First-principles data

CaHgAsI (Pmm2) by HSE06@PBE → theoretical minimum direct band gap 2.132 eV
Cu2GaScO4 (P-3m1), same cell size and shape as Cu2GaAlO4 by PBEsol (remark: without LO-TO splitting) → top zone-centre optical mode 836 cm⁻¹
BaMg2Bi2 (P-3m1) by PBE (remark: doubtful: it includes the strain energy of another functional's geometry) → E_f -0.63 eV per atom
BiAs (bismuth arsenide) (P6_3/mmc) by PBEsol (remark: doubtful) → electronic DOS in a window of about ±0.2 eV centered on the Fermi energy 0.349 states/eV per atom
AlBN2 (P3m1), +0.75% shear strain between [1-100] and [11-20] by PBE → theoretical minimum direct band gap 4.893 eV
B2 CoTi (Pm-3m) by PBE (remark: without LO-TO splitting) → top zone-centre optical mode 229 cm⁻¹
Cu3Au-type MnNi3 by SevenNet-0 (machine-learned potential) → mean atomic volume 11.3 Å^3/atom [experiment: volume 11.60 Å³/atom (diffraction)]
Ge2CO6 (C222), same cell size and shape as Si2CO6 by PW91 (remark: doubtful) → hole eff. mass (directional harmonic avg.) 2.860 m_0